First-principles data

Compound; Space group; Case; lab value; Method; Remark; Volume in PBEsol [Å³ per atom]; Formation energy in PBEsol [eV per atom]
TmRu3B2; P6/mmm, hexagonal; compare: mixture; volume = 12.97 Å³/atom (diffraction); DFT (PBEsol); 4f levels left out; 12.70; -0.489
PdCuSn; P63/mmc, hexagonal; compare: mixture; -; DFT (PBEsol); -; 15.98; -0.223
BaHgSn; P63/mmc, hexagonal; compare: mixture; volume = 33.17 Å³/atom (diffraction); DFT (PBEsol); -; 32.58; -0.640
Li4Ni3GaGe2; R3m, rhombohedral; compare: mixture; -; DFT (PBEsol); -; 12.01; -0.394